DFT results

DFT-r2SCAN run on BiEu₃N (#221) finished: volume per atom = 25.9 Å^3/atom
r2SCAN+rVV10 run on AuAgTe (#14) finished: theoretical bandgap energy = 0.00 eV
diffusion Monte Carlo on cohesion (with LDA's fixed nodes, against r2SCAN) run on AlScCO (#186) finished: change in cohesive energy on going from DFT to diffusion QMC = -0.03 eV atom⁻¹
r2SCAN+U run on ordered ZrMoI₂.₅Cl₄.₅ (#1) finished: D_calc = 3.43 g/cm3
the RPA on the volume (on PBEsol's orbitals) run on SrBr₂ (#62) finished: equilibrium volume V0 within the random phase approximation (RPA) = 34.15 Å^3/atom [expt.: volume = 37.65 Å³/atom (diffraction)]
DFT-r2SCAN run on AlBO3 (C2/m) finished: D_calc = 3.70 g/cm3, signed distance to the hull of all other phases (positive above) = 136 meV/atom, E_coh per atom = 6.48 eV atom⁻¹
DFT-PBE run on InSc₂Ce (#123) finished: maximum local magnetic moment = 0.68 Bohr magnetons, μ_0M_s = 0.00 T, absolute DOS spin polarization at EF = 0.0 %, magnetic energy difference ΔE = E_other − EFM (lowest-energy other order) = -2 meV per magnetic atom
r2SCAN+rVV10 run on SrNi3O6 (P-31m) finished: volume per atom = 11.9 Å^3/atom
DFT-PBEsol run on Hg₂O (#14) finished: D_calc = 12.00 g/cm3
DFT-HSE06 run on Mo₂YCsO₈ (#164) finished: E_form = -2.49 eV atom⁻¹
DFT-r2SCAN run on Cs₄K₂O₆ (#71) finished: magnetic moment per atom = 0.00 Bohr magnetons per atom
DFT-r2SCAN run on In₂PtSr (#63) finished: volume per atom = 24.6 Å^3/atom